Computed values

- ordered InSe0.75S0.25 in P3m1, No. 156: PBE+D3(BJ) wavenumber of the lowest-lying optical phonon at the Brillouin zone centre (negative if imaginary) 18.25 cm-1
- hcp thulium: LDA volume per atom 28.2 A^3/atom; vs experimental value: volume 30.10 Å³/atom (diffraction)
- WSeTe in P-6m2, No. 187, -0.5% equibiaxial strain in (0001): rev-vdW-DF2 wavenumber of the lowest-lying optical phonon at the Brillouin zone centre (negative if imaginary) 23.02 cm-1
- BaHfO2S in P4/mmm, No. 123: MACE-MPA-0 (machine-learned potential) wavenumber of the lowest-lying optical phonon at the Brillouin zone centre (negative if imaginary) -117.1 cm-1
- WMo2ReS8 in Imm2, No. 44: PBE+D3(BJ) longest Mo–X distance (X = first-shell neighbor) 2.399 Å
- Ga2AlAs3 in P63mc: PBE volume per atom 23.7 A^3/atom
- ZrVMn in Imma, No. 74, uniaxial strain ∥ [010]: -0.75%: MACE-MPA-0 (machine-learned potential) volume per atom 15.4 A^3/atom
- TlBiCl4 in Cmmm: GW (G₀W₀@PBE) calculated band gap 3.08 eV
- Ti3GeO8 in Cm, No. 8, -3% equibiaxial strain in (100): PBEsol (remark: doubtful) hole effective mass (harmonic mean over directions) 2.646 m_0, total energy per atom referenced to zero strain 18.29 meV/atom
- wurtzite magnesium telluride, +2.4% strain along [0001], no Poisson relaxation: PBE (remark: without LO-TO splitting) highest phonon wavenumber at q = 0 (without LO–TO splitting) 247 cm-1
- fcc palladium: GFN1-xTB (tight binding) K0 149 GPa; vs experimental value: bulk modulus 180.8 GPa (298 K, isothermal)
- ordered Zr0.25Ti0.75O2 in C222, No. 21, uniaxial strain ∥ [001]: +3%: PET-OMat-S (machine-learned potential) volume per atom 12.5 A^3/atom
- NiSi2 in Fm-3m, +2% biaxial strain in the (111) plane: GFN1-xTB (tight binding) volume per atom 15.2 A^3/atom; vs experimental value: unstrained NiSi2 (Fm-3m): volume 13.17 Å³/atom (diffraction)
- Al2PSb in P3m1: HSE06@PBE calculated minimum direct band gap 0.796 eV
- Hf2TiNbN4 in P2/m: r2SCAN unit-cell parameter a 5.395 Å, lattice parameter b 3.136 Å, cell parameter along the c axis 5.456 Å, ρ 10.57 g/cm^3, mean distance to the closest neighbouring atom 2.202 Å
- HfVN2 in P4/mmm, No. 123, ferromagnetic order: LDA electronic DOS in a window of about ±0.4 eV centered on the Fermi energy 0.753 states/eV per atom, maximum spin magnetic moment on a single atom 0.004 μB
- W4S5Se3 in Pm: LDA (remark: doubtful: it includes the strain energy of another functional's geometry) E_form -0.87 eV per atom
- RuCoNi2Si8 in P2/m, at 5 GPa: PBE unit-cell parameter a 6.685 Å, lattice parameter b 3.788 Å, cell parameter along the c axis 6.694 Å, ρ 5.245 g/cm^3, mean distance to the closest neighbouring atom 2.315 Å, shortest Co–neighbor distance in the first coordination shell 2.275 Å
- ordered Cd0.5Zn0.5S in P3m1, No. 156: PBEsol unit-cell parameter a 3.940 Å, cell parameter along the c axis 13.07 Å, ρ 4.574 g/cm^3, mean distance to the closest neighbouring atom 2.390 Å
- Ge2SiN4 in P21/m, +3% biaxial strain in the (001) plane: LDA hole effective mass (harmonic mean over directions) 1.208 m_0, half-trace of the in-plane stress tensor (compression negative) 11.01 GPa
- PdAu2Cu in P3m1, No. 156, at p = 8 GPa: PBE electronic DOS in a window of about ±0.2 eV centered on the Fermi energy 0.414 states/eV per atom
- VTi3Si2Ge2 in Pm, No. 6, +1.2% equibiaxial strain in (010): r2SCAN electronic DOS in a window of about ±0.2 eV centered on the Fermi energy 0.499 states/eV per atom, total energy per atom referenced to zero strain 3.255 meV/atom, half-trace of the in-plane stress tensor (compression negative) 2.963 GPa
- Ag5CuSn2 in P21/m, +2.4% uniaxial strain along [001]: PBEsol volume per atom 17.6 A^3/atom
- NiCu2Ag in P4/mmm, No. 123: PBE (remark: doubtful) electronic DOS in a window of about ±0.2 eV centered on the Fermi energy 0.527 states/eV per atom, Fermi velocity averaged over the Fermi surface 4.908 10⁵ m/s
- Al3SbAs2 in P3m1: PBEsol (remark: doubtful) mean high-frequency relative permittivity 10.66
- GeSi11 in Cm, -2.4% biaxial strain in the (001) plane: GFN1-xTB (tight binding) total energy per atom referenced to zero strain 12.03 meV/atom, half-trace of the in-plane stress tensor (compression negative) -3.725 GPa
- Li2LaV2O7 in I4/mmm: PBE+U volume per atom 10.9 A^3/atom
- CrSi2 in P6422, +1.2% uniaxial strain along [0001]: optB88-vdW effective mass of electrons 0.86 m_0; vs experimental value: unstrained CrSi2 (C40, P6222): electron mass 7 m_e (density-of-states, approximate)
- WCrO6 in P4/mmm, No. 123: PET-OMat-S (machine-learned potential) volume per atom 13.8 A^3/atom
- Y2InGaO6 in P-6m2, No. 187, at p = 4 GPa: HSEsol calculated band gap 3.95 eV
- Fe2CO in R-3m, No. 166, ferromagnetic order: r2SCAN (remark: doubtful: it includes the strain energy of another functional's geometry) E_form -0.23 eV per atom
- InBi in Pm-3m: PBEsol volume per atom 28.2 A^3/atom; vs experimental value: InBi (P4/nmm): volume 29.88 Å³/atom (diffraction)